Calculations on D022 Al3Ti (pressurized to 1.5 GPa) with PET-OMAD-S (machine-learned potential) yield a lowest optical phonon at the zone centre (negative if imaginary) of 205.3 cm⁻¹.
Calculations on TaO2F [P4/mmm] with HSE06@PBE yield a calculated smallest direct gap of 4.383 eV. In experiments on TaO2F (perovskite-type with empty A site, Pm-3m), the band gap is 4.1 eV (powder, diffuse reflectance).
Calculations on ordered Ta0.4Nb0.6As [C2/m] (pressurized to 6 GPa) with DFT (r2SCAN) yield a longest distance from Ta to its first shell of neighbours of 2.965 Å and a change in volume of -4.515 %.
Calculations on Al3AsSb2 [P3m1] (biaxially strained by +3% in the (11-20) plane) with DFT-PBE yield a lowest optical phonon at the zone centre (negative if imaginary) of 49.20 cm⁻¹.
Calculations on CoPd3 [Pm-3m] (on the lattice of Pd3Ir) with PW91 yield a spin polarisation near the Fermi level of -68.33 % and a largest spin moment on one atom of 2.143 μB. As measured, unstrained CoPd3 (alloy, Fm-3m) has an ordered moment of 2 μB (for Co, neutron diffuse scattering).
Calculations on GeSiN2O [Cc] with DFT (r2SCAN) yield a calculated band gap of 4.47 eV.
Calculations on Ta2O5 [C2/m] (relaxed from C2) with DFT (LDA) yield a calculated band gap of 2.04 eV. In the lab, Ta2O5 (phase not stated) shows a band gap of 4.0 eV (approximate).
With DFT-PBE, we obtain for V3Sb2 [R-3m] a density of states within about 0.2 eV of the Fermi level of 0.872 states/eV per atom.
Calculations on W3Ta2N5 [P-6m2] with DFT-PBE yield a volume of 10.6 Å³/atom.
With DFT-PBE, we obtain for GaN (+5.4% shear, axes [0001] and [11-20]) a calculated band gap of 1.56 eV. In the lab, unstrained GaN (wurtzite, P63mc) shows a band gap of 3.5 eV.
Calculations on NbLiCl6 [R-3] with vdW-DF yield an electron effective mass of 1.88 m_e.
With PET-OMat-S (machine-learned potential), we obtain for RbAlO2 [Fd-3m] a longitudinal speed of sound in a polycrystal of 6.349 km/s, a transverse speed of sound in a polycrystal of 3.418 km/s and an elastic Debye temperature of 444.5 K.
Calculations on MoVS2Se2 [P3m1] with optB88-vdW yield a spin polarisation near the Fermi level of -36.99 % and a largest spin moment on one atom of 0.719 μB.
With DFT-PBE, we obtain for Al5Ni [C2/m] (uniaxially strained by -1.5% along [100]) a longest distance from Al to its first shell of neighbours of 2.969 Å and a mean transverse strain of 0.593 %.
Calculations on rhombohedral TiBaO3 [R3m] (biaxially strained by +1.6% in the (10-10) plane) with DFT-PBE yield a volume of 13.8 Å³/atom. As measured, unstrained TiBaO3 (R3m) has a volume of 12.84 Å³/atom (diffraction).
With PBE+D3(BJ), we obtain for AgCaAs [P6_3/mmc] (cell parameters taken from SrAgAs) a bulk modulus of 38 GPa.
Calculations on BiAgNH [R3m] with vdW-DF yield a formation energy of 0.56 eV/atom.
Calculations on MnBi [P63/mmc] (+2.4% biaxial strain in the (0001) plane) with AM05 yield a volume of 22.6 Å³/atom. As measured, unstrained MnBi (P63/mmc) has a volume of 24.50 Å³/atom (diffraction).
With DFT-PBEsol, we obtain for MnFePb4 [I422] a volume of 21.8 Å³/atom.
Calculations on AlGaY2As4 [Cm] with DFT-PBE yield a hole mass (harmonic mean over directions) of 1.270 m_e.
Calculations on TaBiCa2O6 [Pmm2] with SevenNet-0 (machine-learned potential) yield a formation energy of -2.45 eV/atom.
Calculations on Ti4C3N [Pm-3m] with PET-OMat-S (machine-learned potential) (remark: without LO-TO splitting) yield a highest zone-center phonon of 594 cm-1.
Calculations on Sr2LiGe3 [Pnnm] (uniaxially strained by -3% along [010]) with MACE-MPA-0 (machine-learned potential) yield an energy relative to the unstrained cell of 5.014 meV/atom and a uniaxial stress, positive in tension of -2.155 GPa.
With SCAN, we obtain for a sheet of MoS2 (+1% uniaxial strain in its plane, at right angles to a shortest lattice vector) an electron affinity of 4.49 eV.